{"formula": "C₂₈H₁₄Cl₂N₄", "sg": "P1̄", "xc": "r2SCAN+D3(BJ)", "volume [Å³ per atom]": 10.6, "expt.": "volume = 11.19 Å³/atom (274 K, diffraction)"}
{"formula": "Co6 Fe1 Mn1", "sg": "Cmmm", "xc": "hybrid DFT (HSE06)", "density of states within about 0.4 eV of the Fermi level [states/eV per atom]": 0.406, "spin polarisation near the Fermi level [%]": -51.01, "largest spin moment on one atom [μB]": 3.692}
{"formula": "Al2 Fe1 Ta6", "sg": "P6̄2m", "xc": "MACE-MPA-0 (machine-learned potential)", "remark": "without LO-TO splitting", "highest zone-center phonon frequency [cm⁻¹]": 268}
{"formula": "CsCaSbCl6", "sg": "P312", "xc": "hybrid DFT (HSE06)", "lattice constant a [Å]": 7.108, "lattice constant c [Å]": 7.665, "density [g/cm³]": 2.513, "mean distance to the nearest neighbour [Å]": 2.767, "shortest distance from Sb to its first shell of neighbours [Å]": 2.661, "longest distance from Sb to its first shell of neighbours [Å]": 2.661}
{"formula": "Cu4 Sc1 Zr3", "sg": "I4/mmm", "case": "I4/mmm chemical order, 42% hetero-pairs", "xc": "PET-OMat-S (machine-learned potential)", "energy relative to the P4/mmm order [meV/atom]": 3.971}
{"formula": "nitronium nitrate (nitric anhydride)", "sg": "P6₃/mmc", "case": "under an applied pressure of 0.5 GPa", "xc": "LMBJ", "calculated band gap [eV]": 2.64}
{"formula": "Fe1 Ge2 Sc2 Zn4", "sg": "I4/mmm", "xc": "GAM", "density of states within about 0.2 eV of the Fermi level [states/eV per atom]": 0.517, "spin polarisation near the Fermi level [%]": -26.60, "largest spin moment on one atom [μB]": 2.702}
{"formula": "C3 Ge2 Pb7", "sg": "Cm", "xc": "DFT (r2SCAN)", "formation energy [eV per atom]": 0.71}